Computed values

We ran r2SCAN meta-GGA on Rb₂SiH₆ in Fm3̄m, #225 and found that its mean high-frequency relative permittivity is 2.784, its long-wavelength refractive index n_∞ averaged over polarisation directions is 1.668 and its linear birefringence (e-ray index minus o-ray index) is 0.000.
We ran rVV10 on HOF in P2₁2₁2₁, #19 (at 1 GPa) and found that its computed E_gap is 3.07 eV.
We ran r2SCAN meta-GGA on Cr₄N in Cmmm, #65 (at 7.5 GPa) and found that its average volume per atom is 10.1 Å3/atom.
When Cs₄Ca₂MgZnAs₄ in I4̄2m, #121 is calculated with HSE06 hybrid DFT, the highest Gamma-point phonon wavenumber of the calculated cell is 264.5 cm^-1 and the E_mix (ref. Cs₂CaMgAs₂ and Cs₂CaZnAs₂, both P4̄m2) is 2.582 meV atom⁻¹.
We ran DFT (PBEsol) on bromellite (beryllium oxide) (-0.75% biaxial strain in the (11-20) plane) and found that its computed E_gap is 7.71 eV. As measured, unstrained BeO (P63mc) has a band gap of 10.5 eV (300 K, average over anisotropy).
When Sn₂Pt₂S₇Te in Cm, #8 is calculated with DFT-LDA (remark: doubtful: it includes the strain energy of another functional's geometry), the formation energy per atom is -0.48 eV atom⁻¹.
We ran HSE06 hybrid DFT on LaBiO₂Te in I4mm, #107 and found that its computed min. direct gap is 1.794 eV.
We ran M06 on Ga₂AlN₃ in Imm2, #44 (+2% biaxial strain in the (001) plane, other dimensions held) and found that its computed min. direct gap is 4.109 eV. Measurements on Ga2AlN3 (alloy, P63mc) find a band gap of 4.09 eV (film, photoluminescence peak).
We ran DFT (PBEsol) on Ca2AlGaSb2O10 in C2 and found that its average volume per atom is 12.6 Å3/atom.
When Cd₇S₆Se in R3m, #160 is calculated with BEEF-vdW, the average volume per atom is 27.2 Å3/atom.
We ran HSE06 hybrid DFT on Bi2PS in R-3m and found that its bulk modulus K is 75 GPa.
We ran DD-r²SCANH on CdI2-type vanadium diiodide in P3̄m1, #164 and found that its max. atomic spin moment m_s is 2.834 μ_B.
We ran PET-OMAD-S (machine-learned potential) on ordered InP₀.₈As₀.₂ in I4̄m2, #119 and found that its bulk modulus K is 63 GPa.
When ScGeIO₆ in P312, #149 is calculated with r2SCAN meta-GGA (remark: without LO-TO splitting), the highest-frequency Γ mode without LO–TO splitting is 654 cm^-1.
When HfTeSe in C2/m, #12 (+0.75% biaxial strain in the (100) plane) is calculated with rVV10, the lowest zone-centre optic mode frequency (negative when imaginary) is 51.08 cm^-1.
We ran M08-HX on CuCNSe in P6₃mc, #186 and found that its computed E_gap is 5.11 eV.